Crystal  Symmetry  Case  Functional  Remark  Result  experiment
hexagonal AgCo  P6̄m2, #187  -  LAK  doubtful: it includes the strain energy of another functional's geometry  ΔHf 0.50 eV atom⁻¹  -
monoclinic Sc₂Ca₃N₄  C2/c, #15  -  DFT-PBE  -  calculated bandgap 2.27 eV  -
B2 RuAl  -  -  DFT-PBEsol  -  DOS within ~0.2 eV of EF 0.796 states/eV per atom; ⟨vF⟩ 5.555 10⁵ m/s  -
CuGaS2  P-6m2  -  PBE+D3(BJ)  -  total magnetic moment per atom 0.12 μB/atom  -
rhombohedral WSnLi₂O₆  R3, #146  -  DFT-PBE  doubtful  hole effective mass mh* harmonically averaged over directions 3.577 m₀  -
orthorhombic CuCo  Pmmn, #59  -  EAM (force field)  -  lowest zone-center optical phonon frequency (negative if imaginary) 120.3 cm⁻¹  -
tetragonal ordered Sn₀.₅Si₀.₅O₂  I4₁md, #109  -  GW (G0W0 from PBE)  -  calculated smallest valence-to-conduction band gap at the same k-point 4.716 eV  -
monoclinic CrV₂Li₃O₆  C2/m, #12  -  PBE+U  -  total magnetic moment per atom 0.00 μB/atom  -
rhombohedral ScSbSe₃  R3m, #160  -  DFT (LDA)  -  hole effective mass mh* harmonically averaged over directions 0.619 m₀; Voigt–Reuss–Hill shear modulus 27.23 GPa; Hill-averaged Young's modulus 67.59 GPa; elastic tensor component C11 98.61 GPa; elastic tensor component C12 29.48 GPa  -
hexagonal ordered Pt₂Si₀.₅Ge₀.₅  P6̄m2, #187  in the Ni₄SiGe lattice  DFT-PBE  -  DOS within ~0.2 eV of EF 0.375 states/eV per atom  -
orthorhombic WReMoNbS₈  Pmm2, #25  (010) in-plane biaxial strain of +1%  PBE+D3(BJ)  -  volume 17.5 Å³ per atom  -
HfZrNbN3  P3m1  -  DFT-PBE  -  volume 11.5 Å³ per atom  -
rhombohedral Cu₃PS₃  R3c, #161  -  DFT-r2SCAN  -  theoretical density 4.333 g/cm^3; average nearest-neighbour interatomic distance 2.192 angstrom; unit cell dimension a 10.06 angstrom; cell length c 8.329 angstrom; mean distance d_avg of the 3 nearest atoms from the Cu site 2.247 angstrom  -
ordered InTe₀.₂₅S₀.₇₅  -  atomically thin sheet, isotropic in-plane strain of +3%  MACE-MPA-0 (machine-learned potential)  -  strain energy Es 9.553 meV per atom; mean normal membrane stress (tension positive) 0.899 N/m  -
cubic InHf₃N₄  Pm3̄m, #221  -  DFT-r2SCAN  -  DOS within ~0.2 eV of EF 0.256 states/eV per atom  -
Co3Au3Sn2  Pmm2  -  DFT-PBEsol  -  DOS within ~0.2 eV of EF 1.134 states/eV per atom; near-EF spin polarization -61.94 %; largest on-site spin moment 1.428 μB  -
γ-TiCu  P4/nmm  -2% uniaxial strain along [001]  EAM (force field)  -  strain energy Es 0.817 meV per atom; tension-positive uniaxial stress -0.920 GPa  -
VMoS2Se2  P-6m2  at 1.5 GPa  PBE+D3(BJ)  -  ΔV/V0 -2.824 %  -
orthorhombic Fe₂HoBaO₅  Pmma, #51  -  PBE+U  -  unit cell dimension a 7.879 angstrom; cell length b 3.961 angstrom; cell length c 7.729 angstrom  a = 8.023, b = 3.849, c = 7.543 Å (diffraction, on the paper's own axes)
cubic cerium hexaboride  Pm3̄m, #221  uniaxial [111] strain of -0.5%  SevenNet-l3i5 (machine-learned potential)  -  lowest zone-center optical phonon frequency (negative if imaginary) 149.4 cm⁻¹  -
CsCl-type CsH  Pm-3m  -  DFT-PBE  -  theoretical density 3.878 g/cm^3; average nearest-neighbour interatomic distance 3.340 angstrom; unit cell dimension a 3.856 angstrom; mean distance d_avg of the 8 nearest atoms from the H site 3.340 angstrom  a = 3.82 Å (powder, 100 K); CsH (cubic, Fm-3m): density = 3.42 g/cm³ (298 K)
rhombohedral SnAl₂MgO₆  R32, #155  pressure: 12 GPa  rigid-ion Morse (force field)  -  volume 9.1 Å³ per atom  -
WSeTe  -  atomically thin sheet, uniaxial strain of +2.25% parallel to the shortest primitive vector  HSE06@PBE  doubtful  IP 5.41 eV  -
Al6TeSe3S2  -  sheet  HSE06@PBE  doubtful  EA 3.65 eV  -